First-principles data

Formula & Symmetry & Case & measured & Method & Result \\
\hline
low-cristobalite gallium(III) phosphate & - & - & GaPO4 (P3121): band gap 7.1 eV & M06-HF & computed band-gap energy 14.07 eV \\
AgMn2GaTe4 & I-42m & lattice parameters set to AgMn2InTe4 values & - & hybrid DFT (HSE06) & lowest optical-branch frequency at the BZ center (negative for an imaginary mode) 43.14 cm⁻¹ \\
Eu4CdSTe4 & R3m & - & - & DFT (PBEsol) & formation energy per atom -1.48 eV/atom \\
Ti2Al2CN & Imm2 & - & - & MACE-MPA-0 (machine-learned potential) & lowest optical-branch frequency at the BZ center (negative for an imaginary mode) 152.3 cm⁻¹ \\
BaMgB2O5 & C2 & +0.5% biaxial strain in the (100) plane & - & r²SCAN+D3(BJ) & volume 13.0 Å^3/atom \\
Ta4GaGe & I422 & - & - & HSEsol+SOC & volume 16.4 Å^3/atom \\
In4N3As & P3m1 & - & - & r²SCAN+D3(BJ) & volume 18.0 Å^3/atom \\
Cu4Sn & I4/m & -0.8% biaxial strain in the (001) plane & - & hybrid DFT (HSE06) & lowest optical-branch frequency at the BZ center (negative for an imaginary mode) 96.69 cm⁻¹ \\